Ga<sub>2</sub>AlN<sub>3</sub> (Imm2) by evGW0 -> theoretical bandgap 4.37 eV [measured: Ga2AlN3 (alloy, P63mc): band gap = 4.09 eV (film, photoluminescence peak)]
ordered Zr<sub>0.75</sub>Ti<sub>0.25</sub>Fe<sub>2</sub> (R3m), (02-21) facet by r²SCAN -> E<sub>surf</sub> 2.50 J m⁻²
Ti<sub>3</sub>MoB<sub>4</sub> (Pm) by r²SCAN -> volume per atom 10.4 Å³/atom
GeSb<sub>3</sub>Se<sub>6</sub> (R3) by optB86b-vdW -> net spin moment 0.00 μ_B/atom
palmierite-type Ba<sub>3</sub>Nb<sub>2</sub>O<sub>8</sub> by HSE -> theoretical min. direct gap 6.28 eV
Cu<sub>2</sub>MgSnTe<sub>4</sub> (I-42m) by r2SCAN+rVV10 -> volume per atom 29.5 Å³/atom
In<sub>2</sub>BiSe (P-3m1), (11-21) facet by r2SCAN+rVV10 -> work function φ 4.40 eV
BeTe (F-43m) by HSE -> theoretical bandgap 2.70 eV [measured: band gap = 2.8 eV (zinc blende, 300 K, indirect, optical reflection)]
natroxalate (disodium oxalate) by r2SCAN+rVV10 -> volume per atom 11.4 Å³/atom [measured: volume = 11.92 Å³/atom (295 K, diffraction)]
NaLiCdO<sub>2</sub> (P3m1) by HSE -> theoretical bandgap 2.64 eV
BaGa(BO3)F2 (P63/m) by r²SCAN -> heat of formation -3.06 eV per atom
dithallium tritelluride (Tl<sub>2</sub>Te<sub>3</sub>) (C2/c) by HSE -> theoretical min. direct gap 1.18 eV, theoretical E<sub>g</sub> (with SOC) 0.84 eV [measured: band gap = 0.7 eV]